We ran SCAN on tetragonal PbHg2SeTe2 (I4/mmm, no. 139) and found that its mean density of states in a window of roughly ±0.2 eV centred on E_F is 0.420 states/eV per atom.
When CrS (P63/mmc) is calculated with DFT (LDA) (remark: not the ground state; doubtful: it relaxed to a cell whose proportions differ from the given one's by over 8%), the magnetic moment per atom is 0.00 μB per atom.
When monoclinic Ba5SnS6 (C2/m, no. 12) (+3% isotropic strain within the (100) plane) is calculated with DFT-PBEsol, the V/N is 31.2 Å3/atom.
We ran MACE-MPA-0 (machine-learned potential) on La2FeSn (Pnma) (remark: doubtful: it relaxed to a cell whose proportions differ from the given one's by over 8%) and found that its V/N is 28.5 Å3/atom.
When orthorhombic Ni3Pd3Ga2 (Pmmm, no. 47) is calculated with DFT-r2SCAN, the isotropic aggregate V_P is 5.191 km s⁻¹, the v_t (polycrystal) is 2.574 km s⁻¹ and the Debye temperature from elastic constants is 366.2 K.
We ran DFT-HSE06 on monoclinic Pb4Cd2Se3Te3 (Cm, no. 8) (under 4.5 GPa pressure) and found that its computed minimum direct energy gap is 1.103 eV.
When Ba3Zn2Pb2Ge2 (Cm) (on the lattice of Ba3Zn2Sn2Pb2) is calculated with r2SCAN+SOC, the mean density of states in a window of roughly ±0.2 eV centred on E_F is 0.185 states/eV per atom.
When cubic RhMn (Pm-3m, no. 221) is calculated with rSCAN, the magnetic moment per atom is 2.08 μB per atom.
We ran BEEF-vdW on scheelite-type calcium molybdate (+1.6% isotropic strain within the (100) plane) and found that its electron effective mass m* is 2.51 m0.
We ran PET-OMat-S (machine-learned potential) on tetragonal NbRu5Ge4 (P4/mmm, no. 123) (remark: without LO-TO splitting) and found that its highest Γ-point phonon frequency is 273 cm⁻¹.
We ran DFT-r2SCAN on orthorhombic RhPS (Pmn21, no. 31) and found that its orientationally averaged effective hole mass (harmonic average) is 0.662 m0, its isotropic shear modulus μ (Hill approximation) is 98.12 GPa, its Hill Young's modulus E_H is 246.5 GPa, its Poisson's ratio (Voigt–Reuss–Hill average) is 0.256 and its isotropic aggregate V_P is 7.114 km s⁻¹.
We ran M06-SX on monoclinic Pb2YNbO6 (C2/m, no. 12) (cell parameters taken from Pb2LaNbO6) and found that its computed E_gap is 3.71 eV.
When cubic MnRhCoGe (F-43m, no. 216) (-2% strain applied along the [111] axis) is calculated with PBEsol+SOC, the magnetic moment per atom is 1.25 μB per atom. In the lab, MnRhCoGe (LiMgPdSn-type (Y-type) cubic Heusler, F-43m) shows a saturation moment per atom of 1.225 μB (5 K, vibrating sample magnetometry up to 50 kOe).
We ran r2SCAN+SOC on tetragonal MgHfPtZn (P-42m, no. 111) and found that its mean density of states in a window of roughly ±0.4 eV centred on E_F is 0.361 states/eV per atom.
We ran vdW-DF-C09 on La2Cu2AlInGa4 (Pmm2) (-0.75% biaxial strain in the (100) plane) and found that its mean density of states in a window of roughly ±0.2 eV centred on E_F is 0.284 states/eV per atom.
We ran PET-MAD-S 1.6 (machine-learned potential) on In3AlGaPAs4 (C2) (-4.5% biaxial strain in the (100) plane) and found that its energy relative to the unstrained structure is 30.21 meV/atom and its mean biaxial stress (tension positive) is -4.481 GPa.